PBEsol predicts that the Cu_Si defect in zinc-blende SiC (1 in 27) (remark: doubtful) has a theoretical largest energy gap near the Fermi level of 0.595 eV. Experimentally, undoped SiC (3C, F-43m) has a band gap of 2.2 eV (bulk).
DD-r²SCANH predicts that Sr3V2O8 in R-3m has a theoretical largest energy gap near the Fermi level of 6.632 eV and a theoretical gap between the highest occupied and lowest unoccupied levels of 6.632 eV. Measurements on it find a band gap of 3.45 eV (powder, 295 K, UV-visible diffuse reflectance).